DFT results

Calculations on substitutional Ba on the Sr site in Sr2Pt5Cd5 (space group Amm2) (16.7% Ba) with PBEsol yield a density of states within about 0.4 eV of the Fermi level of 0.410 states/eV per atom. Calculations on the RuCoAl2(110) surface (space group P4/mmm) (8.2 Å film) with LDA yield a work function of 5.03 eV. Calculations on ordered HgSe0.5Te0.5 (space group P3m1) with LDA yield a lattice constant a of 4.432 Å, a lattice constant c of 7.263 Å, a density of 8.167 g/cm³, a mean distance to the nearest neighbour of 2.678 Å and a shortest distance between two atoms of 2.635 Å. With AM05, we obtain for substitutional Au on the Pt site (12-fold site) in Pt5HgP (space group P4/mmm) (1 in 20) a density of states within about 0.4 eV of the Fermi level of 0.422 states/eV per atom. When bulk ZnTe (cubic, F-43m) is measured, the band gap is 2.26 eV (300 K). Calculations on the cubic ZnTe(110) surface (10.9 Å film) with GLLB-SC yield a computed smallest direct gap of 2.614 eV. With PBE+D3(BJ), we obtain for ordered Cd0.5Zn0.5Te0.75Se0.25 (space group R3m) (remark: doubtful: it includes the strain energy of another functional's geometry) an energy of mixing from CdZnTe2 and CdZnSe2 in the R3m structure of 32.31 meV/atom. With PBEsol, we obtain for the ZrCuSiAs(100) surface (space group P4/nmm) (7.3 Å film) a surface energy of 1.80 J/m2. Calculations on substitutional Sb on the Sn site in ZrSnTe4 (space group P-3m1) (1 in 4) with PBE+D3(BJ) yield a substitution energy of 0.36 eV. Calculations on a (10-10)-oriented surface of niccolite (NiAs) (9.5 Å film) with LDA yield a work function of 5.11 eV. With PBEsol, we obtain for the ordered Mg0.5Cd0.25Zn0.25S(11-20) surface (space group R-3m) (9.2 Å film) a mean distance to the nearest neighbour of 2.438 Å, a distance between the film's outermost nuclei of 7.846 Å and a shortest distance between two atoms of 2.274 Å. Experimentally, MnB2 (P6/mmm) has an ordered moment of 2.6 μB (for Mn, 77 K). With r²SCAN, we obtain for MnB2 (space group P6/mmm) a density of states within about 0.4 eV of the Fermi level of 0.140 states/eV per atom and a largest spin moment on one atom of 3.048 μB. Calculations on the ordered Hf0.5Zr0.5O2(010) surface (space group Pc) (5.1 Å film) with MACE-MPA-0 (machine-learned potential) yield a surface energy of 1.30 J/m2. Calculations on AgCu (space group R-3m) with PBEsol yield a density of states within about 0.2 eV of the Fermi level of 0.283 states/eV per atom and a mean Fermi velocity of 12.25 10⁵ m/s. With LDA, we obtain for PdSe (space group P63/mmc) (remark: doubtful: it includes the strain energy of another functional's geometry) a formation energy of -0.26 eV/atom. With WC, we obtain for the α-Sn(110) surface (space group Fd-3m) (14.1 Å film, hydrogen-capped) an ionization energy of 4.41 eV. With PET-MAD-S 1.6+D3(BJ) (machine-learned potential), we obtain for a sheet of InGaS2 (space group P3m1) (1 layer) a cleavage energy of 0.30 J/m2. With PET-OMAD-S (machine-learned potential), we obtain for a sheet of ordered InSb3Se3Te0.5S2.5 a formation energy of -0.28 eV/atom. Experimentally, bulk Si (Cmcm) has a smallest direct gap of 1.51 eV (single crystal, optical absorption). With HSE06@PBE, we obtain for the (001) surface of open-framework Si (Si24) (space group Cmcm) (19.1 Å film, hydrogen-capped) a computed smallest direct gap of 1.162 eV. With PET-OMat-S (machine-learned potential), we obtain for Ca2PtZn (space group Amm2) a lowest optical phonon at the zone centre (negative if imaginary) of 86.57 cm⁻¹. Calculations on W2Mo (space group I4/mmm) with BLYP yield a density of states within about 0.4 eV of the Fermi level of 0.572 states/eV per atom. Calculations on a neutral vacant Re site in WReO6 (space group P4/mmm) (32-atom cell) with PBE (remark: doubtful) yield a density of states within about 0.4 eV of the Fermi level of 0.447 states/eV per atom. With r²SCAN, we obtain for Cd substituting for Na (site 1 of 4) in Na6Cl5Br (space group P2/m) (1 in 12) a computed widest gap near the Fermi level of 3.124 eV and a computed gap between filled and empty levels of 0.338 eV. Calculations on a sheet of ordered Zr0.5Ti0.5NI (space group Pmm2) (1 layer) with PBE+D3(BJ) yield a mean distance to the nearest neighbour of 2.339 Å, a height between the outermost atoms of 6.068 Å, a lattice constant a of 3.628 Å and a lattice constant b of 4.015 Å. Calculations on a neutral vacant Si site (site 9 of 11) in GeSi11 (space group Cm) (36-atom cell, Ge-rich) with r²SCAN (remark: doubtful) yield a formation energy of 3.41 eV.